First-principles data

1. Co1 Mn1 Pd6 in P4/mmm: DFT-PBEsol volume 14 Å³ per atom
2. FeB-type hafnium monosilicide in Pnma, applied [010]–[100] shear of +1.5%: DFT (LDA) density of states within about 0.2 eV of the Fermi level 0.221 states/eV per atom, energy relative to the unstrained cell 1.893 meV/atom, shear stress 2.476 GPa
3. Al1 Ga3 O6 in R3: DFT-PBEsol static dielectric constant 14
4. Cd2 S2 Se1 Zn1 in Imm2, -0.8% isotropic strain within the (010) plane: HSE06@PBE calculated band gap 1.7 eV
5. Ge2 Si2 Sn1 in Cm, -1% isotropic strain within the (100) plane: GFN1-xTB (tight binding) energy relative to the unstrained cell 1.986 meV/atom, mean in-plane stress, positive in tension -1.307 GPa
6. AlBN2 in P-6m2: r2SCAN+rVV10 density 2.463 g/cm³, mean distance to the nearest neighbour 1.654 Å, lattice constant a 2.864 Å, lattice constant c 6.244 Å, mean distance from the Al site to its 3 nearest neighbours 1.654 Å
7. Ca1 H2 O2 in P-3m1, +1.5% isotropic strain within the (0001) plane: GW (G0W0 from LDA) calculated smallest direct gap 6.837 eV
8. zirconium(IV) telluride, 2D slab, uniaxial strain of +1% parallel to the shortest primitive vector: DFT-PBE density of states within about 0.2 eV of the Fermi level 0.289 states/eV per atom, energy relative to the unstrained cell 0.253 meV/atom, uniaxial stress, positive in tension 0.328 N/m
9. Cu1 O4 Sn3, 2D slab, uniaxial ΔL/L0 = +6% along the in-plane direction orthogonal to a shortest lattice vector: revPBE (remark: doubtful) work function 4.7 eV
10. Li2CdSiO4 in C2221, +0.5% uniaxial strain along [001]: DFT-PBE volume 12 Å³ per atom; vs experimental value: unstrained Li2CdSiO4 (Pnma): volume = 11.11 Å³/atom (diffraction)
11. Mn6SiSnC2 in P4/mmm: DFT-PBEsol density of states within about 0.2 eV of the Fermi level 0.685 states/eV per atom, spin polarisation near the Fermi level -36.43 %, largest spin moment on one atom 0.977 μB
12. Cl6 Cs2 Li1 Lu1 in R-3m, -1.2% uniaxial deformation along [11-20]: DFT (LDA) lattice constant c 35.50 Å, density 4.260 g/cm³, mean distance to the nearest neighbour 2.680 Å, shortest distance from Cl to its first shell of neighbours 2.409 Å, longest distance from Cl to its first shell of neighbours 2.608 Å, mean transverse strain 0.261 %
13. Mo3 S8 W1, 2D slab, uniaxial Δa/a0 = +4.5% at fixed transverse dimensions, with a the shortest lattice vector: GFN1-xTB (tight binding) hole mass (harmonic mean over directions) 1.010 m_e, energy relative to the unstrained cell 16.19 meV/atom, uniaxial stress, positive in tension 3.561 N/m
14. high cristobalite (silicon(IV) oxide), -1.2% uniaxial deformation along [111]: DFT-PBEsol lowest optical phonon at the zone centre (negative if imaginary) -104.5 cm⁻¹
15. rock-salt gallium monoarsenide in Fm-3m: GFN1-xTB (tight binding) shear modulus (Hill average) 19.28 GPa, Young's modulus (Hill average) 52.87 GPa, energy relative to the wurtzite structure 209.5 meV/atom; vs experimental value: GaAs (F-43m): shear modulus = 46.6 GPa; GaAs (zincblende, F-43m): Young's modulus = 120 GPa
16. HfZr2TiO8 in Pm, +2.4% biaxial strain in the (001) plane: DFT-PBEsol volume 11 Å³ per atom
17. CoNi6Cu in P4/mmm, +1.6% uniaxial strain along [001]: optB88-vdW density of states within about 0.2 eV of the Fermi level 1.179 states/eV per atom, spin polarisation near the Fermi level -71.57 %, largest spin moment on one atom 1.674 μB
18. Ti2CuAl in P4/mmm: PET-OMat-S (machine-learned potential) formation energy -0.2 eV per atom
19. HfZr3O8 in Pmm2, +6.75% shear strain between [100] and [010]: SevenNet-0 (machine-learned potential) energy relative to the unstrained cell 23.80 meV/atom, shear stress 9.725 GPa
20. SnPb5C4Ge2 in P3m1: PET-MAD-S 1.6 (machine-learned potential) lowest optical phonon at the zone centre (negative if imaginary) 11.65 cm⁻¹
21. Nb1 Pb1 S2 in P6_3/mmc: DFT-r2SCAN volume 22 Å³ per atom
22. Mg1 O2 Zn1 in C2, uniaxial [010] strain of +1.5%, laterally clamped: DFT-PBEsol mean distance to the nearest neighbour 1.980 Å, shortest distance from Mg to its first shell of neighbours 1.975 Å, longest distance from Mg to its first shell of neighbours 1.986 Å
23. Ni2P in Fm-3m: SevenNet-l3i5 (machine-learned potential) volume 12 Å³ per atom; vs experimental value: Ni2P (P-62m): volume = 11.17 Å³/atom (diffraction)
24. MgZn2Se3 in P3m1: DFT-PBE hole mass (harmonic mean over directions) 0.348 m_e
25. Ge1 Pt8 Si7 in Pm, +2.4% isotropic strain within the (001) plane: DFT-PBE density of states within about 0.4 eV of the Fermi level 0.288 states/eV per atom, energy relative to the unstrained cell 14.37 meV/atom, mean in-plane stress, positive in tension 5.977 GPa
26. NaO3F in P213: DFT-PBEsol calculated band gap 2.7 eV
27. As4 Ga1 In5 P2 in Cm: PET-OMAD-S+D3(BJ) (machine-learned potential) formation energy -0.1 eV per atom
28. Hf1 Nb1 O6 Pb1 Sn1 in F-43m: WC density of states within about 0.2 eV of the Fermi level 0.412 states/eV per atom
29. Hf1 Li2 Ni1 S4 in P2/m: DFT-PBE (remark: doubtful: it includes the strain energy of another functional's geometry) formation energy -1.1 eV per atom
30. ditantalum pentoxide in Cmmm, +1% biaxial strain in (100), no Poisson relaxation: DFT-PBE (remark: doubtful) electron effective mass 0.43 electron masses
31. hcp elemental magnesium, +1.5% uniaxial deformation along [11-20]: PBE+D2 density of states within about 0.2 eV of the Fermi level 0.397 states/eV per atom, uniaxial stress, positive in tension 0.122 GPa
32. Hg2 S3 Se1 Zn2 in P3m1: DFT-PBEsol lowest optical phonon at the zone centre (negative if imaginary) 19.54 cm⁻¹